formula & symmetry & case & functional & remark & result & measured \\
\hline
cubic distrontium silicide & - & - & hybrid DFT (HSE06) & - & volume 37.0 Å³ per atom & Sr2Si (Pnma): volume 33.35 Å³/atom (diffraction) \\
GaAlAs2 & Pna21 & - & hybrid DFT (HSE06) & - & calculated least direct gap 1.98 eV; calculated band gap with spin-orbit coupling 1.86 eV & - \\
Cd$_{3}$Sb$_{2}$O$_{6}$(100) surface & No. 2 & - & DFT (r2SCAN) & - & ionization potential 5.26 eV & - \\
TiAlLaBaO$_{6}$ & No. 131 & interstitial Na atom & r2SCAN, against HSE06's band edges & - & defect's donor level, below the conduction-band bottom 0.64 eV; defect's deepest level, from the nearer band edge 0.64 eV & - \\
Be$_{2}$CuP$_{2}$N$_{5}$ & No. 20 & - & DFT (r2SCAN) & - & density 4.18 g/cm³; energy above competing phases 158 meV/atom; cohesive energy 4.93 eV/atom & - \\
Sn$_{4}$SF$_{6}$ & No. 146 & - & r2SCAN+rVV10 & - & formation energy -2.05 eV per atom & - \\
Al$_{7}$GeW$_{12}$O$_{48}$ & No. 1 & - & DFT (r2SCAN) & - & density 5.12 g/cm³; energy above competing phases 40 meV/atom; cohesive energy 6.35 eV/atom & - \\
Mn$_{2}$KF$_{5}$ & No. 65 & - & r2SCAN+U & - & shear modulus 22 GPa; Young's modulus 59 GPa & - \\
YWO4 & P-1 & - & DFT (r2SCAN) & - & volume 13.1 Å³ per atom & - \\
Fe$_{2}$TiHf & No. 225 & - & DFT (r2SCAN) & - & density 10.03 g/cm³; energy above competing phases 72 meV/atom; cohesive energy 5.23 eV/atom; states at Fermi level 0.16 per eV per atom & - \\
Nb$_{2}$S & No. 63 & - & hybrid DFT (HSE06) & - & calculated band gap 0.00 eV & - \\
TiBrCl & R3m & - & r2SCAN+rVV10 & the magnetic order is undecided & largest atomic moment 1.44 μB; magnetisation 0.00 T & - \\
Sn$_{3}$MgBa$_{3}$ & No. 59 & - & DFT (r2SCAN) & - & volume 37.2 Å³ per atom & - \\
AcTeBr & No. 62 & - & DFT (r2SCAN) & - & formation energy -2.10 eV per atom & - \\
ZnNi$_{2}$Ge & No. 225 & - & DFT (PBEsol) & - & net magnetic moment 0.00 μB per atom & - \\
Ta$_{2}$SrSb$_{2}$O$_{9}$ & No. 155 & - & hybrid DFT (HSE06) & - & calculated band gap 4.12 eV & - \\